Computed values

[MACE-MPA-0 (machine-learned potential)] monoclinic HfSiGeO6 [#3]: lowest optical phonon at the zone centre (negative if imaginary) = -73.72 cm⁻¹
[GGA-PBEsol] In2Sn [Fm-3m]: density = 6.507 g/cm³, mean distance to the nearest neighbour = 3.068 Å, lattice constant a = 7.084 Å, mean distance from the In site to its 4 nearest neighbours = 3.068 Å
[LDA] rhombohedral ordered AlAs0.5Sb0.5 [#160], at 2 GPa: volume = 24.6 Å³ per atom
[PET-OMAD-S (machine-learned potential)] rhombohedral GeCSi4N8 [#160] (remark: without LO-TO splitting): highest zone-center phonon frequency = 993 cm⁻¹
[GFN1-xTB (tight binding)] orthorhombic ordered Si0.5Ge0.5 [#25], +2.4% biaxial strain in the (001) plane: volume = 23.7 Å³ per atom
[GGA-PBEsol] tetragonal KLaHf2O6 [#123]: formation energy = -3.40 eV per atom
[PET-MAD-S 1.6+D3(BJ) (machine-learned potential)] cubic cadmium chloride [#225]: energy relative to the R-3m structure = 214.8 meV/atom
[optB88-vdW] rhombohedral lanthanum aluminate, +1.6% biaxial strain in the (0001) plane, other dimensions held: theoretical band gap = 3.93 eV [measured: unstrained LaAlO3 (R-3c): band gap 5.6 eV (single crystal, optical measurement)]
[GFN1-xTB (tight binding)] orthorhombic AlB3N3P [#25]: theoretical smallest direct gap = 1.079 eV
[MACE-MPA-0 (machine-learned potential)] Ca3Cu2O4Cl2 [I4/mmm], +0.5% biaxial strain in the (001) plane: energy relative to the unstrained cell = 0.552 meV/atom, mean in-plane stress, positive in tension = 1.175 GPa
[r²SCAN] tetragonal HfSnO4 [#125]: theoretical smallest direct gap = 3.720 eV
[PET-OMat-S (machine-learned potential)] hexagonal CrTi6C4Zr [#187] (remark: without LO-TO splitting): highest zone-center phonon frequency = 658 cm⁻¹
[GGA-PBE] orthorhombic La2Ni3Ge5 [#72]: formation energy = -0.68 eV per atom
[vdW-DF-cx] AuAlO2 [P4/mmm]: theoretical band gap = 0.00 eV
[GGA-PBEsol] BaSr2Ti3O9 [P-3m1], +0.75% biaxial strain in the (0001) plane: energy relative to the unstrained cell = 1.432 meV/atom, mean in-plane stress, positive in tension = 2.785 GPa
[HSE03] hexagonal PtSe [#194]: theoretical band gap = 0.00 eV
[GGA-PBE] orthorhombic TiGeO4 [#65], -1.6% biaxial strain in the (001) plane (remark: doubtful): mean electronic relative permittivity = 6.009, long-wavelength refractive index (mean over directions) = 2.451
[SevenNet-l3i5 (machine-learned potential)] AuNi2Sn [P-6m2]: elastic constant C44 = 48.53 GPa, Poisson's ratio (Hill average) = 0.424
[GGA-PBEsol] α-silicon nitride [#159], -2.4% biaxial strain in the (0001) plane: lowest optical phonon at the zone centre (negative if imaginary) = 186.4 cm⁻¹, mean electronic relative permittivity = 4.310 [measured: unstrained Si3N4 (P63/m): electronic permittivity 4]
[GGA-PBEsol] rhombohedral ordered Mg0.5Zn0.5Se [#160]: mean electron effective mass = 0.13 electron masses
[GGA-PBE] tetragonal NbW [#141], -1% biaxial strain in the (110) plane: lattice constant a = 6.474 Å, lattice constant c = 6.409 Å, density = 13.69 g/cm³, mean distance to the nearest neighbour = 2.774 Å, shortest distance from Nb to its first shell of neighbours = 2.774 Å, longest distance from Nb to its first shell of neighbours = 2.814 Å
[SCAN] orthorhombic ordered Hf0.5Ti0.5O2 [#59]: theoretical smallest direct gap = 2.706 eV
[GGA-PBE] monoclinic ordered Si0.5Ge2.5N4 [#6]: volume = 12.6 Å³ per atom
[PET-OMat-S (machine-learned potential)] cubic ordered W3Ga0.5Al0.5 [#200]: bulk modulus = 252 GPa